ordered VS$_{1.5}$Se$_{0.5}$ (#156)
functional: LDA
density of states N(E) averaged over approximately E$_F$ ± 0.2 eV: 0.886 states/eV per atom
spin polarisation in the vicinity of the Fermi level: -13.61 %
maximum local spin moment: 0.443 Bohr magnetons

Cd$_2$Pb (#225)
functional: r2SCAN
density of states N(E) averaged over approximately E$_F$ ± 0.2 eV: 0.293 states/eV per atom
average electron speed at the Fermi level: 10.05 10⁵ m/s

Ta$_2$W$_3$ (#166), -4.5% uniaxial strain along [0001]
functional: LAK
density of states N(E) averaged over approximately E$_F$ ± 0.2 eV: 0.507 states/eV per atom

CoCuAl$_3$ (#107), on the lattice of RuCuAl3
functional: WC
density of states N(E) averaged over approximately E$_F$ ± 0.2 eV: 0.518 states/eV per atom
spin polarisation in the vicinity of the Fermi level: -38.58 %
maximum local spin moment: 0.330 Bohr magnetons

Cd$_2$MnO$_3$ (#164)
functional: PBEsol
density of states N(E) averaged over approximately E$_F$ ± 0.2 eV: 0.237 states/eV per atom
spin polarisation in the vicinity of the Fermi level: 85.16 %
maximum local spin moment: 4.020 Bohr magnetons

FePt2Ni (P4/mmm), +2.25% shear strain between [110] and [001]
functional: r2SCAN
density of states N(E) averaged over approximately E$_F$ ± 0.2 eV: 0.574 states/eV per atom
average electron speed at the Fermi level: 4.407 10⁵ m/s
spin polarisation in the vicinity of the Fermi level: -52.94 %
maximum local spin moment: 3.496 Bohr magnetons
elastic strain energy: 2.686 meV per atom
shear stress: 2.814 GPa

LaNiPtSn$_2$ (#129)
functional: PBEsol
density of states N(E) averaged over approximately E$_F$ ± 0.2 eV: 0.572 states/eV per atom

Mo$_2$Co$_5$Rh (#38), +3% biaxial strain in the (010) plane
functional: PBEsol
density of states N(E) averaged over approximately E$_F$ ± 0.2 eV: 0.812 states/eV per atom
spin polarisation in the vicinity of the Fermi level: -1.19 %
maximum local spin moment: 0.547 Bohr magnetons
elastic strain energy: 33.47 meV per atom
average in-plane normal stress (+ tensile, − compressive): 14.92 GPa

MoN (#62)
functional: PBEsol
density of states N(E) averaged over approximately E$_F$ ± 0.2 eV: 0.419 states/eV per atom
polycrystalline shear modulus in the Voigt-Reuss-Hill approximation: 229.5 GPa
Young's modulus (Voigt–Reuss–Hill average): 569.2 GPa
energy per atom referenced to the P63/mmc structure: -8.77 meV per atom
VRH Poisson's ratio: 0.240
polycrystalline longitudinal sound velocity: 8.506 km/s
measured: MoN (P63mc): shear modulus = 190 GPa (ultrasonic sound velocities)

CmO$_2$ (#225), -1% biaxial strain in the (111) plane
functional: PBEsol+U
remark: doubtful
density of states N(E) averaged over approximately E$_F$ ± 0.2 eV: 0.559 states/eV per atom
average electron speed at the Fermi level: 2.188 10⁵ m/s
spin polarisation in the vicinity of the Fermi level: 100 %

Sr$_5$Ag (#123), +1% biaxial strain in the (100) plane
functional: LDA
density of states N(E) averaged over approximately E$_F$ ± 0.2 eV: 0.755 states/eV per atom
elastic strain energy: 1.409 meV per atom
average in-plane normal stress (+ tensile, − compressive): 0.555 GPa

UCu$_2$Si$_2$ (#129)
functional: PBEsol
density of states N(E) averaged over approximately E$_F$ ± 0.2 eV: 1.543 states/eV per atom
spin polarisation in the vicinity of the Fermi level: 79.16 %
maximum local spin moment: 1.884 Bohr magnetons
measured: UCu2Si2 (I4/mmm): ordered moment = 2 μB (for U, neutron powder diffraction)

Ba2ZrTaO6 (Fm-3m)
functional: PBEsol
density of states N(E) averaged over approximately E$_F$ ± 0.2 eV: 0.195 states/eV per atom
polycrystalline shear modulus in the Voigt-Reuss-Hill approximation: 93.01 GPa
Young's modulus (Voigt–Reuss–Hill average): 237.6 GPa
elastic tensor component C$_{11}$: 351.4 GPa
elastic tensor component C$_{12}$: 90.59 GPa
elastic tensor component C$_{44}$: 73.99 GPa

Zr$_8$MnNi (#12), +1.5% uniaxial strain along [010]
functional: LDA
density of states N(E) averaged over approximately E$_F$ ± 0.2 eV: 1.280 states/eV per atom

ScIr2Co (P4/mmm)
functional: vdW-DF2
density of states N(E) averaged over approximately E$_F$ ± 0.2 eV: 1.272 states/eV per atom
average electron speed at the Fermi level: 3.087 10⁵ m/s
spin polarisation in the vicinity of the Fermi level: -19.84 %
maximum local spin moment: 0.534 Bohr magnetons

Sc$_2$PbSb (#63)
functional: PBEsol
density of states N(E) averaged over approximately E$_F$ ± 0.2 eV: 0.422 states/eV per atom
polycrystalline shear modulus in the Voigt-Reuss-Hill approximation: 32.02 GPa
Young's modulus (Voigt–Reuss–Hill average): 83.26 GPa
VRH Poisson's ratio: 0.300
polycrystalline longitudinal sound velocity: 3.975 km/s
v$_t$ (polycrystal): 2.125 km/s

Fe$_3$Co$_3$Ni (#107), +1.2% biaxial strain in the (110) plane
functional: PBEsol
density of states N(E) averaged over approximately E$_F$ ± 0.2 eV: 0.955 states/eV per atom
spin polarisation in the vicinity of the Fermi level: -47.13 %
maximum local spin moment: 2.489 Bohr magnetons
elastic strain energy: 1.462 meV per atom
average in-plane normal stress (+ tensile, − compressive): 1.772 GPa

ScRh4Al3 (R-3m)
functional: HISS
density of states N(E) averaged over approximately E$_F$ ± 0.2 eV: 0.154 states/eV per atom

NiCu3O6 (Cmmm)
functional: r2SCAN+rVV10
density of states N(E) averaged over approximately E$_F$ ± 0.2 eV: 0.244 states/eV per atom
spin polarisation in the vicinity of the Fermi level: -18.39 %
maximum local spin moment: 0.948 Bohr magnetons

ordered ScRu$_2$Ga$_{0.5}$In$_{0.5}$ (#123)
functional: AM05
density of states N(E) averaged over approximately E$_F$ ± 0.2 eV: 1.186 states/eV per atom

AgAuBi8 (C222), on the lattice of AgAuSn8
functional: rVV10
remark: doubtful
density of states N(E) averaged over approximately E$_F$ ± 0.2 eV: 0.458 states/eV per atom

Ta$_6$AgAu (#200)
functional: r2SCAN
density of states N(E) averaged over approximately E$_F$ ± 0.2 eV: 1.415 states/eV per atom

MgY$_2$ (#139), on the lattice of MgLa2
functional: optB86b-vdW
density of states N(E) averaged over approximately E$_F$ ± 0.2 eV: 1.685 states/eV per atom
average electron speed at the Fermi level: 1.804 10⁵ m/s

Zr$_2$TiS$_2$Se$_4$ (#156)
functional: vdW-DF3-opt1
density of states N(E) averaged over approximately E$_F$ ± 0.2 eV: 0.160 states/eV per atom